Computed values

We ran HSE on a neutral Te monovacancy (site 3 of 3) in triclinic Hg2Cd2STe3 in P1 (supercell size: 32 atoms, reference: pure elements) (remark: doubtful: it includes the strain energy of another functional's geometry) and found that its formation energy is 1.55 eV.
We ran MACE-MPA-0 (machine-learned potential) on a neutral Cd monovacancy (site 4 of 4) in triclinic ZnCdTe2 in P1 (supercell size: 32 atoms, reference: pure elements) and found that its formation energy is 1.80 eV.
We ran optB88-vdW on Rh on the Y site in M'-TaYO4 in P2/c (1/4 substitution) (remark: doubtful: it includes the strain energy of another functional's geometry) and found that its substitution energy is 9.29 eV.
When beta-YF3-type GdF3 is calculated with GGA-PBEsol, the unit-cell parameter a is 6.512 Å, the b lattice parameter is 6.955 Å, the lattice parameter c is 4.376 Å, the ρ_calc is 7.180 g/cm^3, the ⟨dNN⟩ is 2.330 Å and the minimum distance between any two atoms is 2.328 Å. When GdF3 (Pnma) is measured, a = 6.573, b = 6.986, c = 4.39 Å (orthorhombic beta-YF3 type, single crystal, 293 K, Pnma setting, single-crystal XRD, on the paper's own axes) and the density is 7.05 g/cm³.
When the (11-20) facet of hexagonal Sc4C2SSe in P-6m2 (6.9 Å thick) is calculated with DFT-LDA (remark: doubtful: it includes the strain energy of another functional's geometry), the E_surf is 1.73 J m-2.
We ran WC on N substituting for C (site 1 of 3) in Zr4NbC5 in R-3m (20% N) and found that its average DOS within approximately ±0.4 eV of the Fermi level is 0.256 states/eV per atom.
When neutral Al on the Ru site (next to 8 Al, 3 Ni and 3 Ru) in trigonal Al6Ni3CoRu2 in P3m1 (supercell size: 48 atoms, reference: pure elements) is calculated with MACE-MPA-0 (machine-learned potential), the formation energy is 1.12 eV.
We ran HSE12 on the (11-20) facet of rhombohedral BiKTe2 in R-3m (9.0 Å thick) and found that its VBM depth below vacuum is 5.10 eV.
We ran GGA-PBEsol on Na substituting for Sr in SrTa2O6 in Pnma (1 in 4) and found that its calculated maximum gap around the Fermi energy is 3.240 eV and its calculated E_LUMO − E_HOMO is 0.000 eV. Measurements on undoped SrTa2O6 (orthorhombic, Pnma) find a band gap of 4.4 eV.
When a slab cut parallel to the (001) plane of Rh2Cr (thickness ~11 Å, W replacing the outermost Cr atoms) is calculated with r²SCAN, the average DOS within approximately ±0.2 eV of the Fermi level is 0.852 states/eV per atom.
When the (11-20) facet of hexagonal AgPd in P-6m2 (5.6 Å thick) is calculated with PET-MAD-S 1.6 (machine-learned potential), the E_surf is 1.45 J m-2.
We ran r2SCAN+SOC on ScHfSn in P4/nmm and found that its average DOS within approximately ±0.2 eV of the Fermi level is 0.567 states/eV per atom.